First-principles data

We ran DD-RSH-CAM on Li3Ca2PN4 (P-3m1) and found that its calculated DD-RSH-CAM Eg(min. direct) − Eg(fundamental) is 0.48 eV.
We ran r2SCAN+rVV10 on Cd6Te5S (#113) and found that its G is 14 GPa and its modulus of elasticity is 38 GPa.
When ScFe15CaGe7O32 (#1) is calculated with r2SCAN+U (remark: the magnetic order is undecided), the magnetic moment is 0.05 μB per atom.
When GaBe2GeSiN5 (#21) is calculated with r²SCAN, the density is 4.64 g/cm³, the ΔE vs. competing phases is 33 meV per atom and the E_coh is 5.26 eV per atom.
We ran r²SCAN on Mn4N3 (#65) and found that its maximum local moment m_max is 3.26 Bohr magnetons, its μ_0M_s is 0.05 T, its modulus of the electron spin polarization P(EF) is 12 % and its lowest energy among non-FM spin configurations, referenced to FM is -251 meV per magnetic atom.
When MnN (#123) is calculated with r²SCAN, the formation enthalpy is -0.57 eV per atom.
When Sn2Zn3Ge5P6 (#217) is calculated with r2SCAN+rVV10, the formation enthalpy is -0.19 eV per atom.
When Bi2O2(C4O4) (C2/m) is calculated with an optimally tuned hybrid (PBE-based, with a spin-orbit correction), the calculated band gap indirectness (E_dir − Eg) from the optimally tuned hybrid is 0.26 eV.
When WMgNaN3 (#29) is calculated with r²SCAN, the magnetic moment is 0.00 μB per atom.
When GeSb4Se7 (#164) is calculated with vdW-DF-cx, the magnetic moment is 0.00 μB per atom.
We ran r2SCAN+rVV10 on BaGa2Te4 (Cccm) (elements: metals) (remark: another defect is cheaper) and found that its formation energy E_f of the most favorable swap defect between two different elements is 3.74 eV.
When W18C19 (#174) is calculated with r²SCAN, the cell volume per atom is 10.7 Å³/atom.
When the (001) surface of Cs3Sc7Zr3S15 (Cm) is calculated with r²SCAN, the E_surf is 0.29 J/m².
When Na7TlCl8 (P4/mmm) is calculated with r2SCAN+rVV10, the B0 is 28 GPa.
When Sn4AlCu3Ir2Hf5 (#36) is calculated with r²SCAN, the B0 is 126 GPa.
We ran r²SCAN on Ba2Si2Te (#122) and found that its calculated direct gap Eg^dir is 1.42 eV.
When V7HfGd7SiO32 (#23) is calculated with HSE, the cell volume per atom is 13.3 Å³/atom.
When SmZnAsO (R-3m) is calculated with HSEsol (remark: 4f levels left out), the calculated band gap Eg is 1.46 eV. In experiments on SmZnAsO (P4/nmm), the band gap is 1.9 eV (optical).
We ran r2SCAN+rVV10 on Bi11Ni7CoZrEr10 (#1) and found that its N(EF) is 0.07 per eV per atom.
We ran r²SCAN on V11S21 (#148) and found that its density is 3.46 g/cm³, its ΔE vs. competing phases is 31 meV per atom and its E_coh is 4.59 eV per atom.
When Al23Ge6MoO48 (Pm) is calculated with r²SCAN, the G is 106 GPa and the modulus of elasticity is 268 GPa.
We ran r²SCAN on Ta2LuC3 (#12) and found that its magnetic moment is 0.00 μB per atom.
We ran the study of doping limits (r2SCAN, against HSE06's band edges) on chalcopyrite MgGeAs2 and found that its n-type pinning energy below the CBM is 0.10 eV and its VBM-referenced Fermi energy at the hole-doping limit is 0.15 eV.
When the (0001) surface of CsRbSn2O3 (R-3m) is calculated with r²SCAN, the IP is 2.66 eV.
We ran r2SCAN+rVV10 on Sn6Cu5Sb2 (#166) and found that its cell volume per atom is 20.8 Å³/atom.
We ran r²SCAN on InHf3B5 (#187) and found that its G is 113 GPa and its modulus of elasticity is 282 GPa.
We ran r²SCAN on GaNiY4Ca2Ge4 (#11) and found that its formation enthalpy is -0.77 eV per atom.
When Sc2GeN (#194) is calculated with r²SCAN, the magnetic moment is 0.00 μB per atom.
When V6LuS8 (#10) is calculated with r²SCAN, the maximum local moment m_max is 2.20 Bohr magnetons, the μ_0M_s is 0.00 T and the lowest energy among non-FM spin configurations, referenced to FM is -159 meV per magnetic atom.
We ran r²SCAN on GaCoLa (#129) and found that its B0 is 58 GPa.
We ran r²SCAN on NbHf5Sc2N8 (#123) and found that its magnetic moment is 0.00 μB per atom.
We ran G₀W₀@r2SCAN on Al2Nd3SrO7N (#38) (remark: 4f levels left out) and found that its minimum direct G0W0 band gap (r2SCAN starting point) is 3.35 eV and its difference between the direct and fundamental band gaps (G0W0 from r2SCAN) is 0.00 eV.